First-principles data

Within PET-OMAD-S (machine-learned potential), bcc indium is found to have an elastic stiffness constant C11 of 37.71 GPa, an elastic stiffness constant C12 of 40.67 GPa and an elastic stiffness constant C44 of 13.10 GPa.
Experiment gives unstrained PbSe (rocksalt, Fm-3m) a smallest direct gap of 0.29 eV (300 K, direct). rocksalt lead selenide (-1% [111] uniaxial strain) was studied in GW (G0W0@PBE), where its calculated lowest direct bandgap equals 0.592 eV.
Within LDA, germanium telluride (P6_3mc, hexagonal) is found to have a calculated lowest direct bandgap of 1.207 eV.
Within PBEsol, Ag2YPS4 (C2/m, monoclinic) is found to have an average Y-site bond length (6 nearest neighbors) of 2.705 Å.
Within PBE, cubic perovskite yttrium orthoaluminate is found to have a calculated lowest direct bandgap of 3.488 eV.
Al8Te3Se3S2 (P3m1, trigonal) was studied in PBE+D3(BJ), where its hole effective mass (harmonic mean over directions) equals 0.322 m_0.
InAl5As6 (P3m1, trigonal) was studied in rev-vdW-DF2, where its calculated lowest direct bandgap equals 0.873 eV.
Within PBE, M'-LuTaO4 (P2/c) is found to have a calculated lowest direct bandgap of 4.380 eV.
Within PBEsol, indium arsenide (-4.5% (001) biaxial strain) is found to have an energy difference ΔE with respect to the unstrained lattice of 28.90 meV atom⁻¹ and a direction-averaged in-plane stress σ_ip (positive for tension) of -3.821 GPa.
HfZr2Ti2N5 (R-3m) (+2% uniaxial strain along [0001]) was studied in PBEsol, where its cell parameter a equals 3.101 Å, its unit-cell parameter c equals 38.96 Å, its density equals 8.086 g/cm^3, its average distance from each atom to its closest neighbor equals 2.189 Å, its minimum distance from N to its nearest neighbors equals 2.141 Å and its maximum first-shell bond length around nitrogen equals 2.288 Å.
Within PBE, Ba2TiVS6 (P-3m1) (+2% biaxial strain in the (0001) plane, other dimensions held) is found to have a largest local magnetic moment (spin contribution) of 0.188 μB, an energy difference ΔE with respect to the unstrained lattice of 5.559 meV atom⁻¹ and a direction-averaged in-plane stress σ_ip (positive for tension) of 1.957 GPa.
As measured, NbC (Fm-3m) has a volume of 11.16 Å³/atom (diffraction). rocksalt niobium monocarbide was studied in PBE, where its volume equals 11.3 Å3/atom.
Within PBE+D3(BJ), AlB2N3 (P-6m2) is found to have a cell parameter a of 2.699 Å, a unit-cell parameter c of 20.32 Å, a density of 2.347 g/cm^3 and an average distance from each atom to its closest neighbor of 1.592 Å.
Within PBE, a sheet of MoSe2 (+3% biaxial strain in its plane) (remark: without LO-TO splitting) is found to have a highest Γ-point phonon frequency of 333 1/cm.
SnReS4 (P3m1, trigonal) was studied in LDA, where its magnetic moment per atom equals 0.13 μ_B/atom.
ScGa2BN4 (Pm, monoclinic) was studied in LDA, where its calculated lowest direct bandgap equals 2.244 eV.